First-principles data

rhombohedral GeO2 in R32 | PBE | C33 142.8 GPa | C44 23.80 GPa | ν_VRH 0.356 | polycrystalline longitudinal elastic wave velocity vl 4.452 km s⁻¹ | transverse sound velocity vt of the polycrystalline aggregate 2.106 km s⁻¹ | Debye temperature from elastic constants 262.5 K [measured: GeO2 (amorphous): Poisson's ratio 0.21; GeO2 (rutile, P42/mnm): longitudinal speed of sound 8.56 km/s (293 K, Hill average of single-crystal elastic constants, ultrasonic pulse), transverse speed of sound 4.9 km/s (298 K), Debye temperature 773.3 K (293 K, from elastic constants, Hill average of single-crystal elastic constants, ultrasonic pulse)]
hexagonal AlZr3HfN3 in P-6m2 | PET-OMAD-S (machine-learned potential) | C44 125.9 GPa | ν_VRH 0.238 | polycrystalline longitudinal elastic wave velocity vl 6.429 km s⁻¹ | transverse sound velocity vt of the polycrystalline aggregate 3.770 km s⁻¹ | Debye temperature from elastic constants 518.7 K
monoclinic SrBaSb4O12 in P2/m, -2.25% biaxial strain in the (001) plane | PBE | conduction-band effective mass 0.42 m0
Ag3CuIn8 in C222, -1.5% biaxial strain in the (001) plane | r2SCAN | volume 21.2 Å3/atom
trigonal VNb3Ti2N6 in P3m1 | rev-vdW-DF2 (remark: doubtful: it includes the strain energy of another functional's geometry) | formation energy -1.44 eV/atom
rhombohedral AlGa3P4 in R3m | PBE (remark: doubtful) | conduction-band effective mass 0.14 m0
monoclinic In2GeSiO7 in Cm, -2% biaxial strain in the (010) plane | r2SCAN (remark: doubtful) | reciprocal of the direction-averaged inverse hole effective mass 1.984 m0
orthorhombic CuIrMo2 in Pmm2 | LDA | DOS at EF 0.671 states/eV per atom | mean carrier speed at the Fermi energy 4.094 10⁵ m/s
TaVO5 in Cmcm | PBEsol | volume 15.9 Å3/atom [measured: TaVO5 (Pnma): volume 16.19 Å³/atom (diffraction)]
orthorhombic HfZrSi2 in Pmmm | r2SCAN+rVV10 | D(E) averaged from about 0.2 eV below to about 0.2 eV above EF 0.414 states/eV per atom | mean carrier speed at the Fermi energy 4.469 10⁵ m/s
orthorhombic TaTiSi4 in F222 | PBE | a-axis length 4.813 Å | cell parameter along the b axis 8.328 Å | c 8.635 Å | ρ 6.547 g/cm^3 | average nearest-neighbour interatomic distance 2.549 Å | minimum distance from Ti to its nearest neighbors 2.581 Å
orthorhombic PbBaO3 in Imma, -1% uniaxial strain along [100] | r2SCAN | volume 15.8 Å3/atom [measured: unstrained PbBaO3 (Imma): volume 15.44 Å³/atom (diffraction)]
Co3NiB2 in Fmm2 | vdW-DF-cx | D(E) averaged from about 0.2 eV below to about 0.2 eV above EF 1.223 states/eV per atom | spin polarization near EF -50.45 % | largest atomic spin magnetic moment 0.784 μ_B
rhombohedral CoNiO2 in R-3m, +1.5% biaxial strain in the (0001) plane | rigid-ion Morse (force field) | E_strain 2.679 meV per atom | ⟨σ∥⟩ (tension positive) 2.091 GPa
Ca2FeMoO6 in P21/c, +3% biaxial strain in the (010) plane | PBE (remark: doubtful) | computed Eg^dir 0.257 eV
hexagonal ScN in P6_3/mmc, +1.5% biaxial strain in the (0001) plane | PBE0 | computed bandgap 2.15 eV [measured: unstrained ScN (Fm-3m): band gap 0.9 eV]